formula  space group  case  measured  method  remark  result
Hf<sub>3</sub>TiSe<sub>4</sub>Te<sub>4</sub>  P3m1  -  -  OFR2  -  density of states within about 0.4 eV of the Fermi level 0.328 states/eV per atom
ZrRu  Cmcm  -  -  rVV10  -  density of states within about 0.4 eV of the Fermi level 0.601 states/eV per atom
LiNbO2  P63/mmc  Sc substituting for Nb, 1 in 8  -  r²SCAN  -  substitution energy -0.2 eV
Rb<sub>2</sub>Sb<sub>2</sub>Al<sub>2</sub>O<sub>7</sub>  P-3m1  fluorine-for-oxygen substitution (5-fold site), 1 in 14  -  HSE06  -  substitution energy 0.0 eV
MgZn<sub>5</sub>O<sub>6</sub>  P-4m2  nickel-for-zinc substitution (site 1 of 3), 1 in 20  -  r2SCAN+rVV10  -  net spin moment of the cell 2 μB; largest spin moment on one atom 1.640 μB
HfTaAl<sub>4</sub>  F-43m  neutral hafnium vacancy defect, 48-atom cell  -  r²SCAN  -  density of states within about 0.4 eV of the Fermi level 0.380 states/eV per atom
Hf8Ni4AsP3  Cm  -  -  HISS  doubtful: it includes the strain energy of another functional's geometry  energy of mixing from Hf2NiP and Hf2NiAs in the P21/m structure 2.234 meV/atom
Mg8SiSn3  Pm-3m  -  -  LDA  -  volume 24 Å³/atom
LaAuGa<sub>2</sub>  Cmcm  -  -  r²SCAN  -  bulk modulus 86 GPa
PtTe2  P-3m1  Ge substituting for Pt, 1 in 9  -  r²SCAN  -  lattice constant a 4.032 Å; lattice constant c 5.612 Å; mean distance from the doped site to its 6 nearest neighbours 2.803 Å; change in volume per atom 0.728 %
ordered WS<sub>1.5</sub>Te<sub>0.5</sub>  P3m1  arsenic-for-sulfur substitution (site 2 of 6), 1 in 18  -  rev-vdW-DF2  doubtful  calculated widest gap near the Fermi level 0.427 eV
Mg2PbSiP4  I-4  -  -  HSE06  -  elastic Debye temperature 344.3 K
SrGaAlSe4  No. 125  (1 0 1) slab, d_slab = 4.8 Å  -  r²SCAN  -  surface energy 0.3 J/m2
GeBiTe<sub>3</sub>  P-1  neutral interstitial fluorine atom, 30-atom cell  -  r2SCAN+rVV10  -  density of states within about 0.4 eV of the Fermi level 0.346 states/eV per atom
TiV<sub>2</sub>Mo  -  slab model of the (110) surface, about 9 Å thick, with Ta for the outermost Ti  -  PBEsol  -  density of states within about 0.2 eV of the Fermi level 1.358 states/eV per atom
Sc<sub>3</sub>Rh<sub>4</sub>Cu  R-3m  -  -  HSE06  -  density of states within about 0.4 eV of the Fermi level 0.301 states/eV per atom
ordered Cd<sub>0.6</sub>Hg<sub>0.4</sub>Te(100) slab  Imm2  9.2 Å film  -  r2SCAN+D3(BJ)  -  electron affinity 4.0 eV
CaMg<sub>2</sub>S<sub>3</sub>  P-3m1  -  -  HSE06  -  volume 19 Å³/atom
ScZr2PdCu2Al3  Amm2  Cd substituting for Pd, 1 in 4  -  r²SCAN  -  substitution energy 2.3 eV
V<sub>3</sub>Mo<sub>3</sub>Al(001) slab  P-1  11.4 Å film  -  HSE12  -  calculated band gap 0.0 eV
K<sub>2</sub>MgH<sub>3</sub>F(010) slab  Immm  10.1 Å film  -  HSE06  -  electron affinity 0.9 eV
Ca2TiO4  Fddd  neutral Ti vacancy, 28-atom cell  -  DD-RSH-CAM  doubtful: the run may have ended in a false, metastable or unconverged electronic or spin state  calculated widest gap near the Fermi level 1.821 eV; calculated gap between filled and empty levels 1.561 eV; net spin moment of the cell 4 μB; largest spin moment on one atom 1.047 μB
RuCu<sub>4</sub>Al<sub>5</sub>  Cm  neutral copper vacancy defect (next to 6 Al, 3 Cu and 1 Ru), 30-atom cell, from the pure elements  -  r2SCAN+SOC  doubtful: it includes the strain energy of another functional's geometry  defect formation energy 1.5 eV
CaMoSiO<sub>5</sub>  C2/c  indium-for-silicon substitution, 1 in 4  -  Hartree-Fock  -  net spin moment of the cell 7 μB; largest spin moment on one atom 1.373 μB
Zr6CoCl15  Im-3m  neutral Cu interstitial, 44-atom cell  -  r²SCAN  -  calculated widest gap near the Fermi level 1.186 eV; calculated gap between filled and empty levels 0.000 eV
L10 CoNi(110) slab  -  3.4 Å film  -  r2SCAN+SOC  doubtful: it includes the strain energy of another functional's geometry  surface energy 2.4 J/m2
ScNiSn(10-10) slab  P-62m  18.5 Å film  -  MACE-MPA-0 (machine-learned potential)  -  surface energy 1.4 J/m2
InGa<sub>2</sub>As<sub>3</sub>  P-4m2  neutral indium antisite on the gallium site (site 2 of 3), 24-atom cell  -  DD-r2SCANH  -  calculated widest gap near the Fermi level 0.843 eV; calculated gap between filled and empty levels 0.843 eV
La<sub>3</sub>Pt<sub>4</sub>Ge<sub>4</sub>  Immm  neutral lanthanum self-interstitial, 33-atom cell  -  r²SCAN  -  density of states within about 0.4 eV of the Fermi level 0.520 states/eV per atom
Hf3ZrTiSe10  Cm  sheet, 1 layer  -  r²SCAN  -  calculated band gap 0.4 eV
Ti<sub>4</sub>VGe<sub>3</sub>  I4/mcm  -  -  HSE06  doubtful: it includes the strain energy of another functional's geometry  energy of formation -0.7 eV/atom
3R-silver indium oxide  -  tellurium-for-indium substitution, 1 in 7  undoped AgInO2 (3-layer polytype, R-3m): band gap 2.05 eV (powder, diffuse reflectance)  r²SCAN  -  calculated widest gap near the Fermi level 1.399 eV; calculated gap between filled and empty levels 0.000 eV